DFT results

formula, space group, system, functional, remark, result, expt.
Sn2GeSi, Cm, -, PBEsol, -, cell length a 5.986 Å; lattice parameter b 5.507 Å; cell parameter along the c axis 6.028 Å; ρ_calc 6.414 g/cm3; average distance from each atom to its closest neighbor 2.637 Å; β (conventional cell) 118.2 °, -
RuRh, Cmmm, on the lattice of RuAg, revPBE, -, density of states within about 0.2 eV of the Fermi energy 1.737 states/eV per atom; average Fermi velocity 4.081 10⁵ m/s; spin polarisation of the electronic states near the Fermi level -9.74 %; highest spin magnetic moment among all atomic sites 0.611 μB, -
CsCl-type MgRh, Pm-3m, -, PBE+SOC, doubtful, density of states within about 0.2 eV of the Fermi energy 0.642 states/eV per atom, -
cubic Cu₃Sn₄O₁₂, "Im3̄, cubic", -, SevenNet-l3i5 (machine-learned potential), -, V/N 12.0 Å³ per atom, -
rock-salt ZrN, -, pressurized to 6 GPa, CHGNet 0.3.0 (machine-learned potential), -, V/N 11.9 Å³ per atom, ZrN (Fm-3m) at ambient pressure: volume = 11.99 Å³/atom (diffraction)
Pd, -, -, PBE+SOC, -, density of states within about 0.2 eV of the Fermi energy 2.054 states/eV per atom; average Fermi velocity 2.887 10⁵ m/s, -
tetragonal Ba₂ZrSnO₆, "P4/mmm, tetragonal", "uniaxially strained by +3% along [001], zero transverse strain", PBEsol, without LO-TO splitting, highest optical phonon frequency at Γ 621 1/cm, -
tetragonal KLiH₂S₂, "P4̄m2, tetragonal", pressurized to 4 GPa, PBEsol, -, volume change -18.14 %, -
tetragonal Al₂GaAs₃, "I4̄m2, tetragonal", "(110) biaxial strain, ε = +2%", SCAN, -, me* 0.10 m₀, -
monoclinic ScB₇N₈, "Cm, monoclinic", -, GFN1-xTB (tight binding), -, V/N 9.1 Å³ per atom, -
WSSe, -, sheet, PBE0@PBE, -, calculated smallest direct gap 3.070 eV, -
rhombohedral ordered PbSe₀.₅Te₀.₅, "R3̄m, rhombohedral", pressurized to 2 GPa, PBEsol, -, volume change -3.689 %, -
monoclinic FeNiO₂, "C2/m, monoclinic", uniaxially strained by -1% along [010], PBEsol, -, cell length a 5.361 Å; lattice parameter b 2.813 Å; cell parameter along the c axis 5.004 Å; ρ_calc 6.727 g/cm3; average distance from each atom to its closest neighbor 2.062 Å; shortest O–neighbor distance in the first coordination shell 2.056 Å, -
orthorhombic Sr₂OCl₂, "Cmmm, orthorhombic", -, SCAN, -, calculated smallest direct gap 4.199 eV, -
monoclinic ordered W₀.₅Mo₀.₅O₃, "P2₁, monoclinic", uniaxially strained by +2.25% along [100], r²SCAN, -, cell length a 4.020 Å; ρ_calc 5.626 g/cm3; average distance from each atom to its closest neighbor 1.783 Å; shortest W–neighbor distance in the first coordination shell 1.757 Å; largest W–ligand distance in the first coordination shell 2.267 Å, -
monoclinic WTiSi₄, "C2/m, monoclinic", -, PET-MAD-S 1.6 (machine-learned potential), -, lowest q = 0 optical phonon frequency ν_opt (minus sign if imaginary) 204.6 1/cm, -
AlGaN2, P-6m2, -, PBE+D3(BJ), -, V/N 15.1 Å³ per atom, -
trigonal Co₂NiSi₆, "P3̄m1, trigonal", "(0001) biaxial strain, ε = -1%", PET-OMAD-S (machine-learned potential), -, V/N 12.5 Å³ per atom, -
orthorhombic CdHgPBr, "Pmm2, orthorhombic", uniaxially strained by +1.5% along [010], MACE-MPA-0 (machine-learned potential), -, V/N 31.1 Å³ per atom, -
hexagonal K₅AgS₃, "P6̄2m, hexagonal", -, PBEsol, -, formation energy from the elements -0.82 eV per atom, -
rhombohedral InBN₂, "R3m, rhombohedral", -, PBEsol, doubtful: it includes the strain energy of another functional's geometry, formation energy from the elements 0.02 eV per atom, -
calcite-type VBO3, R-3c, +2.4% biaxial strain in the (0001) plane, PBEsol, doubtful, energy relative to the unstrained structure 12.61 meV per atom, -
trigonal Hf₃CN₂, "P3̄m1, trigonal", "(0001) biaxial strain, ε = +1.6%", PBE, -, cell length a 3.300 Å; cell parameter along the c axis 7.856 Å; ρ_calc 12.90 g/cm3; average distance from each atom to its closest neighbor 2.291 Å; shortest N–neighbor distance in the first coordination shell 2.284 Å; largest N–ligand distance in the first coordination shell 2.353 Å, -
tetragonal Li₄AsH, "I4₁/a, tetragonal", -, WC, -, formation energy from the elements -0.56 eV per atom, -